Computed values

With DFT-PBEsol, we obtain for ordered Ge0.25Si0.75 [P-3m1, No. 164] a density of 3.140 g/cm³, a mean distance to the nearest neighbour of 2.370 Å, a lattice constant a of 3.871 Å, a lattice constant c of 12.79 Å and a mean distance from the Ge site to its 4 nearest neighbours of 2.394 Å.

Calculations on YAl3O6 [C2/m, No. 12] with DFT-PBE yield a density of 3.771 g/cm³, a mean distance to the nearest neighbour of 1.847 Å, a lattice constant a of 10.80 Å, a lattice constant b of 3.289 Å, a lattice constant c of 6.938 Å and a β of the conventional cell of 108.1 °.

Measurements on ZrN (Fm-3m) find a density of 7.32 g/cm³ (theoretical density) and a = 4.577 Å (fcc). Calculations on rock-salt ZrN [Fm-3m] with DFT-PBEsol yield a density of 7.399 g/cm³, a mean distance to the nearest neighbour of 2.277 Å, a lattice constant a of 4.554 Å and a mean distance from the N site to its 6 nearest neighbours of 2.277 Å.

With DFT-PBEsol, we obtain for ordered PtGe0.5Si0.5 [Pmc21, No. 26] a density of 13.10 g/cm³, a mean distance to the nearest neighbour of 2.436 Å, a lattice constant a of 3.663 Å, a lattice constant b of 6.003 Å, a lattice constant c of 5.658 Å and a mean distance from the Pt site to its 10 nearest neighbours of 2.702 Å.

Calculations on Li4Au2GePb [R3m] with DFT-PBE yield a density of 8.530 g/cm³, a mean distance to the nearest neighbour of 2.686 Å, a lattice constant a of 4.556 Å, a lattice constant c of 22.79 Å and a mean distance from the Ge site to its 8 nearest neighbours of 2.725 Å.

With DFT-r2SCAN, we obtain for V2CSi [R-3m, No. 166] a density of 5.159 g/cm³, a mean distance to the nearest neighbour of 2.165 Å, a lattice constant a of 2.879 Å, a lattice constant c of 19.10 Å and a mean distance from the V site to its 3 nearest neighbours of 2.004 Å.

Calculations on ordered Ba0.5Sr0.5TiO3 [P4/mmm, No. 123] with DFT-PBE yield a density of 5.456 g/cm³, a mean distance to the nearest neighbour of 2.146 Å, a lattice constant a of 3.988 Å, a lattice constant c of 7.972 Å and a mean distance from the Ti site to its 6 nearest neighbours of 1.994 Å.

Experimentally, unstrained YAs (Fm-3m) has a density of 5.59 g/cm³ (298 K). With DFT-PBEsol, we obtain for rock-salt YAs [Fm-3m] (-2.25% uniaxial strain along [001]) a density of 5.841 g/cm³, a mean distance to the nearest neighbour of 2.808 Å, a shortest distance from As to its first shell of neighbours of 2.808 Å, a longest distance from As to its first shell of neighbours of 2.880 Å and a mean transverse strain of 0.242 %.

Calculations on ZrPd4Te5Se5 [P3m1, No. 156] with r2SCAN+rVV10 yield a density of 7.330 g/cm³, a mean distance to the nearest neighbour of 2.656 Å, a lattice constant a of 3.887 Å, a lattice constant c of 26.83 Å and a mean distance from the Zr site to its 6 nearest neighbours of 2.890 Å.

With DFT-PBEsol, we obtain for Ca6CoPdTi2O12 [R32, No. 155] (remark: doubtful: a missing or small moment may come from starting with too little spin, or none) a density of 4.394 g/cm³, a mean distance to the nearest neighbour of 2.073 Å, a lattice constant a of 9.191 Å, a lattice constant c of 10.75 Å and a mean distance from the Pd site to its 6 nearest neighbours of 2.297 Å.

Calculations on HfNbN2 [C2/m, No. 12] with DFT-PBEsol yield a density of 11.10 g/cm³, a mean distance to the nearest neighbour of 2.227 Å, a lattice constant a of 12.60 Å, a lattice constant b of 3.006 Å, a lattice constant c of 7.745 Å and a β of the conventional cell of 113.6 °.

Calculations on lithium bismuthate [R-3c, No. 167] with DFT-PBE yield a density of 7.074 g/cm³, a mean distance to the nearest neighbour of 1.967 Å, a lattice constant a of 5.450 Å, a lattice constant c of 14.45 Å and a mean distance from the Bi site to its 6 nearest neighbours of 2.137 Å.

Calculations on CuIn2PS2 [I-4m2, No. 119] with DFT-PBEsol yield a density of 4.822 g/cm³, a mean distance to the nearest neighbour of 2.408 Å, a lattice constant a of 4.015 Å, a lattice constant c of 16.59 Å and a mean distance from the P site to its 4 nearest neighbours of 2.513 Å.

With DFT-PBEsol, we obtain for HfCd2 [Fd-3m] (remark: doubtful) a density of 11.06 g/cm³.

With DFT-PBE, we obtain for Hg3SeTe2 [P3m1, No. 156] a density of 7.438 g/cm³, a mean distance to the nearest neighbour of 2.796 Å, a lattice constant a of 4.621 Å, a lattice constant c of 11.30 Å and a mean distance from the Hg site to its 4 nearest neighbours of 2.829 Å.

Experimentally, Li3PO4 (Pmn21) has a density of 2.46 g/cm³ (lithiophosphate, measured specific gravity) and a = 6.115, b = 5.239, c = 4.855 Å (diffraction, on the paper's own axes). Calculations on beta-lithium phosphate with DFT-PBEsol yield a density of 2.502 g/cm³, a mean distance to the nearest neighbour of 1.689 Å, a lattice constant a of 6.088 Å, a lattice constant b of 5.221 Å, a lattice constant c of 4.835 Å and a mean distance from the P site to its 4 nearest neighbours of 1.550 Å.

With DFT-PBEsol, we obtain for BeLa3PS4 [P-43m, No. 215] (+2% biaxial strain parallel to (001)) a density of 4.258 g/cm³, a mean distance to the nearest neighbour of 2.455 Å, a shortest distance from S to its first shell of neighbours of 2.098 Å, a longest distance from S to its first shell of neighbours of 2.098 Å and a strain normal to the (001) plane of -2.152 %.

With DFT-PBE, we obtain for CSi3 [R-3m, No. 166] a density of 2.689 g/cm³, a mean distance to the nearest neighbour of 2.030 Å, a lattice constant a of 3.409 Å, a lattice constant c of 35.45 Å and a mean distance from the C site to its 4 nearest neighbours of 2.013 Å.

With DFT-PBEsol, we obtain for ZrTa7Si8 [Amm2, No. 38] a density of 10.34 g/cm³, a mean distance to the nearest neighbour of 2.648 Å, a lattice constant a of 3.235 Å, a lattice constant b of 16.09 Å, a lattice constant c of 9.763 Å and a mean distance from the Ta site to its first shell of neighbours of 2.837 Å.

With DFT-PBEsol, we obtain for K2AgInBr6 [Fm-3m, No. 225] a density of 4.086 g/cm³, a mean distance to the nearest neighbour of 2.914 Å, a lattice constant a of 10.82 Å and a mean distance from the K site to its 12 nearest neighbours of 3.827 Å.

With DFT-r2SCAN, we obtain for K6OBr4 [R-3c] a density of 2.652 g/cm³, a mean distance to the nearest neighbour of 2.859 Å, a lattice constant a of 12.51 Å, a lattice constant c of 15.82 Å and a mean distance from the K site to its first shell of neighbours of 2.583 Å.

With DFT-r2SCAN, we obtain for MgSnSb2 [R3m] a density of 4.611 g/cm³, a mean distance to the nearest neighbour of 2.793 Å, a lattice constant a of 4.637 Å, a lattice constant c of 22.43 Å and a mean distance from the Sb site to its 4 nearest neighbours of 2.840 Å.

Calculations on Bi2PbSnO6 [Pmm2, No. 25] with DFT-PBEsol yield a density of 8.352 g/cm³, a mean distance to the nearest neighbour of 2.140 Å, a lattice constant a of 3.756 Å, a lattice constant b of 7.665 Å, a lattice constant c of 5.801 Å and a mean distance from the Bi site to its 6 nearest neighbours of 2.438 Å.

Calculations on PdNiAuZn [P4222, No. 93] with DFT-PBEsol yield a density of 12.93 g/cm³, a mean distance to the nearest neighbour of 2.594 Å, a lattice constant a of 6.171 Å and a lattice constant c of 5.766 Å.